compound & symmetry & case & method & remark & result & expt. \\
\hline
TaRuCoMg & F-43m & on the lattice of TaRuCoZn & DFT (r2SCAN) & doubtful & resistivity times mean free path, ρλ (mean over directions) 75.53 10⁻¹⁶ Ω m² & - \\
Hf$_{2}$TaNbC$_{4}$ & P2/m & - & PET-OMat-S (machine-learned potential) & - & shear modulus (Hill average) 183.6 GPa; Young's modulus (Hill average) 446.8 GPa; Poisson's ratio (Hill average) 0.217; longitudinal speed of sound in a polycrystal 6.538 km/s; transverse speed of sound in a polycrystal 3.931 km/s; elastic Debye temperature 567.6 K & - \\
Ca$_{4}$SSe$_{3}$ & P4/mmm & - & PET-OMAD-S (machine-learned potential) & - & volume 24.5 Å³ per atom & - \\
SnGe & P3m1 & at 4.5 GPa & DFT (PBEsol) & without LO-TO splitting & highest zone-center phonon 253 cm⁻¹ & - \\
ε-tricobalt nitride & - & -0.75% uniaxial strain along [0001] & rMGGAC & - & magnetic moment 0.97 μB per atom & - \\
Pb2Sn2Se2TeS & Cm & - & hybrid DFT (HSE06) & - & volume 29.2 Å³ per atom & - \\
Nb6WAl & Cmmm & - & r2SCAN+SOC & - & volume 17.4 Å³ per atom & - \\
Zr$_{2}$TiO & C2/c & - & SevenNet-l3i5 (machine-learned potential) & - & volume 17.0 Å³ per atom & - \\
AlZrZn$_{2}$ & Amm2 & - & PET-OMAD-S (machine-learned potential) & without LO-TO splitting & highest zone-center phonon 262 cm⁻¹ & - \\
Mo$_{2}$RhCu & Pmmm & on the lattice of Mo2RhPt & DFT-LDA & - & calculated band gap 0.00 eV & - \\
Ga$_{4}$N$_{3}$Sb & P3m1 & on the lattice of Ga4N3As & hybrid DFT (HSE06) & - & calculated band gap 0.00 eV & - \\
silicon(IV) oxide & R32 & - & OFR2 & - & volume 16.0 Å³ per atom & SiO2 (P3221): volume = 12.55 Å³/atom (diffraction) \\
Mg$_{3}$Hf$_{2}$ZrIr$_{3}$Al$_{3}$ & Imm2 & - & DFT (PBEsol) & - & mean electronic relative permittivity 18.61; long-wavelength refractive index (mean over directions) 4.314 & - \\
YRuGe3 & I4mm & - & DFT (PBEsol) & without LO-TO splitting & highest zone-center phonon 307 cm⁻¹ & - \\
Si$_{2}$CGe & P6$_{3}$mc & -2.25% biaxial strain in the (0001) plane, other dimensions held & r2SCAN+D3(BJ) & - & density of states within about 0.2 eV of the Fermi level 0.182 states/eV per atom; energy relative to the unstrained cell 12.74 meV/atom; mean in-plane stress, positive in tension -6.459 GPa & - \\
MgCdHg$_{2}$Te$_{4}$ & Cm & - & DFT (PBEsol) & without LO-TO splitting & highest zone-center phonon 247 cm⁻¹ & - \\
h-BN & P63/mmc & - & DFT-LDA & doubtful: the differences between the cells may be largely numerical noise or rounding; without LO-TO splitting & highest zone-center phonon 1388 cm⁻¹ & highest zone-centre phonon = 1366 cm⁻¹ (hexagonal, AA' stacking, Raman spectroscopy) \\
Ga$_{4}$SnO$_{8}$ & C2/m & - & B3LYP & - & calculated smallest direct gap 4.351 eV & - \\
AgCoP & F-43m & - & DFT (r2SCAN) & - & lowest optical phonon at the zone centre (negative if imaginary) 160.4 cm⁻¹ & - \\
MoGeSi & C2/m & - & DFT (PBEsol) & - & density of states within about 0.2 eV of the Fermi level 0.131 states/eV per atom; shear modulus (Hill average) 169.1 GPa; Young's modulus (Hill average) 395.6 GPa; Drude plasma energy (mean over directions) 2.339 eV; resistivity times mean free path, ρλ (mean over directions) 51.90 10⁻¹⁶ Ω m²; Poisson's ratio (Hill average) 0.170 & - \\
Sn$_{3}$AsO$_{4}$F$_{3}$ & R3 & - & DFT (r2SCAN) & doubtful: two programs disagree under PBEsol & calculated band gap 4.03 eV & - \\
SrYZn$_{2}$Ga$_{2}$ & P-3m1 & - & SevenNet-l3i5 (machine-learned potential) & without LO-TO splitting & highest zone-center phonon 182 cm⁻¹ & - \\
NaCl-type chromium monocarbide & - & - & SCAN & - & density of states within about 0.2 eV of the Fermi level 0.513 states/eV per atom; mean Fermi velocity 2.533 10⁵ m/s; spin polarisation near the Fermi level 75.74 %; largest spin moment on one atom 2.155 μB & - \\
ordered ZrS0.5Se0.5Te & P3m1, No. 156 & -1% strain applied along the [11-20] axis & r2SCAN+D3(BJ) & - & lattice constant a 3.850 Å; lattice constant c 12.87 Å; density 5.549 g/cm³; mean distance to the nearest neighbour 2.712 Å; shortest distance from Zr to its first shell of neighbours 2.558 Å; longest distance from Zr to its first shell of neighbours 2.909 Å & - \\
Sn$_{3}$PbGe$_{2}$Si$_{2}$ & C2 & - & LAK & doubtful: it includes the strain energy of another functional's geometry & energy of mixing from Sn2GeSi and Pb2GeSi in the I212121 structure 1.457 meV/atom & - \\
Pd$_{2}$Ag$_{2}$Zn & I4/mmm & - & DFT-LDA & - & volume 14.5 Å³ per atom & - \\
PdSnTe4 & C2/m & - & r2SCAN+D3(BJ) & - & density of states within about 0.2 eV of the Fermi level 0.189 states/eV per atom & - \\
Rb$_{2}$MgI$_{3}$Cl & Immm & - & r2SCAN+D3(BJ)-ATM & - & volume 38.1 Å³ per atom & - \\
Mg2Pd3In & R-3m & - & HSEsol & without LO-TO splitting & highest zone-center phonon 306 cm⁻¹ & - \\
PdNiP & P-62m & on the lattice of FeNiP & SevenNet-0 (machine-learned potential) & - & lowest optical phonon at the zone centre (negative if imaginary) 96.04 cm⁻¹ & - \\
NaInS$_{2}$ & R3m & - & DFT (PBEsol) & - & lowest optical phonon at the zone centre (negative if imaginary) 107.7 cm⁻¹; mean electronic relative permittivity 5.974; mean lattice thermal conductivity at 300 K 2.872 W/(m K); lattice thermal conductivity across the c axis at 300 K 3.433 W/(m K); lattice thermal conductivity along the c axis at 300 K 1.750 W/(m K); mean lattice thermal conductivity at 300 K with a single isotope of each element 2.874 W/(m K) & - \\
AgPt$_{2}$Zn & I-4m2 & - & DFT (r2SCAN) & - & calculated band gap 0.00 eV & - \\